| compound | space group | system | functional | remark | result | measured |
|---|---|---|---|---|---|---|
| scandium lutetium gallium oxide Sc6LuGaO | F-43m | - | GGA-PBEsol | - | formation energy -0.76 eV/atom | - |
| zirconium tungsten cobalt silicide ZrWCoSi2 | I-4m2 | - | LDA | doubtful: it includes the strain energy of another functional's geometry | formation energy -0.42 eV/atom | - |
| nickel antimonide Ni3Sb2 | Ibam | (001)-plane biaxial strain: +2% | HISS | - | density of states within about 0.2 eV of the Fermi level 0.293 states/eV per atom; energy relative to the unstrained cell 7.908 meV/atom; mean in-plane stress, positive in tension 4.069 GPa | - |
| Zn2Ge2As3P | C2 | - | r²SCAN | - | electron effective mass 0.06 m_e | - |
| Hf2NbTe3SSe2 | Cm | - | optB88-vdW | - | volume 26.8 Å³/atom | - |
| wurtzite-kesterite copper zinc silicon sulfide | - | -1.5% strain applied along the [100] axis | GGA-PBEsol | - | volume 17.5 Å³/atom | unstrained Cu2ZnSiS4 (Pmn21): volume = 18.26 Å³/atom (296 K, diffraction) |
| Ga2SeTe2 | Imm2 | +1.5% uniaxial strain along [100] | r²SCAN | - | volume 30.5 Å³/atom | - |
| Ga3In3AsN5 | Pm | - | HSEsol | - | computed band gap 1.10 eV | - |
| indium copper tin antimonide In2Cu3SnSb3 | Cm | -1.5% strain applied along the [010] axis | r²SCAN | doubtful | density of states within about 0.2 eV of the Fermi level 0.441 states/eV per atom | - |
| CdO | Fm-3m | -1% biaxial strain in the (001) plane | r²SCAN | - | energy relative to the unstrained cell 1.863 meV/atom; mean in-plane stress, positive in tension -2.355 GPa; density of states within about 0.2 eV of the Fermi level 0.039 states/eV per atom | - |
| ordered PbZn0.5Hg0.5Te2 | P2/m | 6 GPa | r²SCAN | - | volume 27.3 Å³/atom | - |
| chromium tin carbide CrSn4C5 | P3m1 | - | LDA | doubtful: it includes the strain energy of another functional's geometry | formation energy 0.86 eV/atom | - |